MoIn6O12 (R-3)
functional: r²SCAN
mean atomic volume: 12.3 Å³ per atom

ZnCu2O4 (I41/amd)
functional: r2SCAN+U+rVV10
mean atomic volume: 10.7 Å³ per atom

W8RuAl15O48 (P312)
functional: HSE06
mean atomic volume: 9.3 Å³ per atom

Pd8Cr (I4/mmm)
functional: r²SCAN
mean atomic volume: 14.8 Å³ per atom

barium triselenide (P-421m)
functional: r²SCAN
mean atomic volume: 29.0 Å³ per atom
measured: volume = 28.15 Å³/atom (diffraction)

SrCaLaBiO6 (Pc)
functional: r²SCAN
mean atomic volume: 14.9 Å³ per atom

Zn8Ni4Y (I4/mmm)
functional: r²SCAN
mean atomic volume: 13.7 Å³ per atom

calcium zinc oxysulfide (P63mc)
functional: HSE06
mean atomic volume: 17.5 Å³ per atom

ZnCd24Mg7Te32 (Fmm2)
functional: HSEsol
mean atomic volume: 33.6 Å³ per atom

Be3Fe2B (R-3m)
functional: r²SCAN
mean atomic volume: 8.1 Å³ per atom

rock-salt BaS (Fm-3m)
functional: r2SCAN+rVV10
mean atomic volume: 32.6 Å³ per atom
measured: volume = 32.58 Å³/atom (diffraction)

CdPtCa (Pnma)
functional: r2SCAN+rVV10
mean atomic volume: 21.7 Å³ per atom